lanthanum stannate pyrochlore / r2SCAN meta-GGA / formation energy: -2.82 eV per atom [experiment: formation enthalpy -2.912 eV/atom (drop solution calorimetry with the oxides' enthalpies)]
As4 Ba3 [Fdd2, No. 43] / r2SCAN+rVV10 / formation energy: -1.21 eV per atom
La1 O64 Sc31 Sr16 [Cm, No. 8] / r2SCAN meta-GGA / formation energy: -3.60 eV per atom
Ti4MoGe3 [P6322] / r2SCAN meta-GGA / formation energy: -0.67 eV per atom